Pt₂SnSi (space group Pmc2₁, orthorhombic) was studied in PET-OMAD-S (machine-learned potential), where its lowest optical phonon frequency at Γ (imaginary shown as negative) equals 11.57 cm^-1.
Eu₂STe (space group P4/mmm, tetragonal) (+2% axial strain in the [001] direction) was studied in DFT (PBE), where its mean atomic volume equals 30.6 Å3/atom.
Within r2SCAN meta-GGA, In₃Sn (space group I4/mmm, tetragonal) (remark: without LO-TO splitting) is found to have a highest Γ-point phonon frequency of 103 cm^-1.
Within DFT-LDA, Si₃GeAs₄SeO (space group P1, triclinic) (remark: doubtful: it includes the strain energy of another functional's geometry) is found to have a ΔH_f of -0.34 eV per atom.
Within DFT-LDA, PtSn (space group Pm3̄m, cubic) is found to have a mean atomic volume of 17.9 Å3/atom. Experiment gives PtSn (P63/mmc) a volume of 19.78 Å³/atom (diffraction).
ZrTi₃O₈ (space group P4̄m2, tetragonal) was studied in PET-MAD-S 1.6+D3(BJ) (machine-learned potential), where its mean atomic volume equals 12.0 Å3/atom.
Within DFT (PBE), In5N2Sb3 (space group I-4m2) (-0.8% biaxial strain in the (001) plane) is found to have a mean atomic volume of 26.8 Å3/atom.
Li₂VS₂ (space group P4̄m2, tetragonal) was studied in PET-OMat-S (machine-learned potential), where its mean atomic volume equals 18.4 Å3/atom.
Sr₃NiO₄F (space group I4/mcm, tetragonal) was studied in PBE+U, where its largest single-site spin moment (m_max) equals 2.030 μ_B.
rock salt barium telluride was studied in HSE06@PBE, where its calculated minimum direct band gap equals 2.716 eV.
Within MACE-MPA-0 (machine-learned potential), Pd (space group Fm-3m) is found to have a mean atomic volume of 15.5 Å3/atom. In the lab, it shows a volume of 14.75 Å³/atom (diffraction).
Within PET-MAD-S 1.6 (machine-learned potential), SrCd₂As₂ (space group P3̄m1, trigonal) (remark: without LO-TO splitting) is found to have a highest Γ-point phonon frequency of 160 cm^-1.
Within LAK, hexagonal close-packed tin is found to have a mean atomic volume of 29.5 Å3/atom. Measurements on Sn (I41/amd) find a volume of 27.06 Å³/atom (298 K, diffraction).
Within r2SCAN meta-GGA, BaVCr₂O₇ (space group Pmmn, orthorhombic) is found to have a net magnetic moment μ of 0.27 μ_B/atom.
W₃MoSe₆Te₂ (space group Pmm2, orthorhombic) (-2% axial strain in the [001] direction) was studied in GW (G0W0 from PBE), where its calculated minimum direct band gap equals 1.139 eV.
tin dioxide (space group P3₁21, trigonal) was studied in SevenNet-0 (machine-learned potential), where its mean atomic volume equals 17.7 Å3/atom. Experimentally, SnO2 (P42/mnm) has a volume of 11.91 Å³/atom (diffraction).